Calculated properties

According to PBE, Hf2Ti2CN3 (space group R-3m) (+3% uniaxial strain along [0001]) has a density of states within about 0.2 eV of the Fermi level of 0.347 states/eV per atom, an energy relative to the unstrained cell of 11.88 meV/atom and a uniaxial stress, positive in tension of 11.57 GPa.
According to PBEsol, monoclinic niobium vanadium oxide NbVO5 (space group Cm, #8) (+1.2% biaxial strain in the (010) plane) has a calculated smallest direct gap of 2.021 eV.
At the PBEsol level, orthorhombic ordered Ge0.5Si0.5O2 (space group Cmmm, #65) (+1% biaxial strain in the (100) plane) shows an energy relative to the unstrained cell of 3.304 meV/atom and a mean in-plane stress, positive in tension of 6.544 GPa.
At the PET-OMAD-S (machine-learned potential) level, rhombohedral yttrium scandium aluminum nitride Y2Sc2AlN5 (space group R3m, #160) (remark: without LO-TO splitting) shows a highest zone-center phonon frequency of 648 cm-1.
According to PBE, hexagonal calcium yttrium tin sulfide CaY2SnS6 (space group P-6m2, #187) has a formation energy of -1.38 eV/atom.
According to MEAM (force field), MnNi3 (space group P-6m2) has a volume of 11.3 Å³/atom. When MnNi3 (Pm-3m) is measured, the volume is 11.60 Å³/atom (diffraction).
At the rev-vdW-DF2 level, monoclinic manganese chloride MnCl2 (space group C2/m, #12) (+1.5% shear strain between [010] and [100]) (remark: doubtful) shows a mean electron effective mass of 2.26 m_e.
According to PBE, tetragonal zirconium niobium nitride ZrNbN2 (space group P4/mmm, #123) (-3.6% biaxial strain in the (110) plane, other dimensions held) (remark: without LO-TO splitting) has a highest zone-center phonon frequency of 628 cm-1.